Calculated properties

When Zr2ScSe4 in #65 is calculated with r2SCAN, from the optical spectrum, the free-carrier plasma energy is 4.78 eV. When Ru2LaP2 in #139 is calculated with DFT (PBEsol), the V/N is 17.1 Å3/atom. We ran Boltzmann equation in PET-OMAD, on a structure that the potential relaxed and DFT didn't on half-Heusler RuTaSb (temperature: 300) and found that its wave-like tunneling fraction of κL at 300 K from the Boltzmann transport equation with a machine learning potential is 0.0 %, its four-phonon scattering rate normalized to the total rate for heat-carrying phonons at 300 K (BTE with MLP force constants) is 3 % and its phonon mean-free-path at a normalised accumulated thermal conductivity of 0.5 at 300 K (Peierls–Boltzmann equation, ML interatomic potential) is 52.2 nm. When ZnMnCaAs2 in #156 is calculated with r2SCAN meta-GGA, the density is 4.86 g/cm3, the energy relative to competing phases is 6 meV/atom and the cohesive energy of the solid is 3.36 eV/atom. We ran r2SCAN+rVV10 on LiMoO3(OH)·H2O in P21 and found that its V/N is 9.2 Å3/atom. We ran r2SCAN+rVV10, for the best-conducting or the mean polarisation on Pd2BaAs2 in #123 and found that its lowest plasmon energy (best-conducting or mean polarization) is 12.53 eV. When MgI2O6 in #4 is calculated with HSE06 hybrid DFT, the calculated Eg^dir is 5.17 eV, the calculated SOC-corrected band gap is 5.10 eV, the density is 4.48 g/cm3 and the energy relative to competing phases is -120 meV/atom. When GaCaGe in #194 is calculated with r2SCAN meta-GGA, the total solar absorptance of a smooth, flat surface is 50 %, the −Re(ε)/Im(ε) at a wavelength of 800 nm is 0.00, the R(800 nm) is 54 %, the visible light transmittance of a film 10 nm thick is 22 % and the polarization-dependent reflectance difference (800 nm) is 17 points. Measurements on SrB2S4 (R-3) find a volume of 21.93 Å³/atom (diffraction). When SrB2S4 in #97 is calculated with r2SCAN meta-GGA, the V/N is 19.6 Å3/atom. When Y2LiSi2 in #127 is calculated with DFT (PBE), the net magnetic moment μ is 0.00 μ_B/atom. We ran r2SCAN meta-GGA on MoTi6Ge in #166 and found that its formation energy from the elements is -0.14 eV/atom. We ran r2SCAN+rVV10, for the best-conducting or the mean polarisation on Ag2SbTe3 in #164 (remark: above a zero of ε1 at 0.88 eV that is too damped to count) and found that its lowest plasmon energy (best-conducting or mean polarization) is 15.45 eV. We ran r2SCAN, of the electrons alone, at long wavelengths on TlAuTe in P213 and found that its refractive index is 4.240 and its birefringence is 0.000. We ran HSE06 hybrid DFT on Rb2UTiO6 in P4mm and found that its calculated electronic band gap is 3.51 eV. When ZrHfN2S in #156 is calculated with HSE06 hybrid DFT, the calculated Eg^dir is 2.78 eV. When MgNa2F4 in #55 is calculated with r2SCAN meta-GGA (remark: without LO-TO splitting), the top zone-centre optical mode is 555 cm-1. We ran DFT (PBE) on YKS2 in #166 and found that its density is 3.05 g/cm3, its energy relative to competing phases is -186 meV/atom and its cohesive energy of the solid is 4.71 eV/atom. When PdLi2Br6 in #162 is calculated with r2SCAN meta-GGA, the ε∞ is 5.12. When KAuF6 (R-3m) is measured, the volume is 14.83 Å³/atom (diffraction). When KAuF6 in R-3 is calculated with r2SCAN meta-GGA, the V/N is 14.7 Å3/atom. We ran DFT (PBEsol) on CoCeSi2 in #63 and found that its ρ(300 K) is 33.1 μΩ·cm. When ordered Mg0.5Hg0.5P2 in #7 is calculated with r2SCAN+rVV10, the calculated electronic band gap is 1.54 eV. When CrTh2N3 in Immm is calculated with r2SCAN meta-GGA, the net magnetic moment μ is 0.00 μ_B/atom. We ran r2SCAN meta-GGA on Zn2CaO3 in #31 and found that its conduction-band density of states effective mass is 0.318 mₑ, its minimum directional electron effective mass is 0.30 mₑ, its maximum directional electron effective mass is 0.346 mₑ, its energy of the next band above the CBM at the same k-point, relative to the CBM is 2.44 eV, its DOS effective mass md* for holes is 3.012 mₑ and its minimum eigenvalue of the hole effective-mass tensor is 1.748 mₑ. When Bi2SnSe4 in R3m is calculated with HSE06 hybrid DFT, the calculated electronic band gap is 0.22 eV.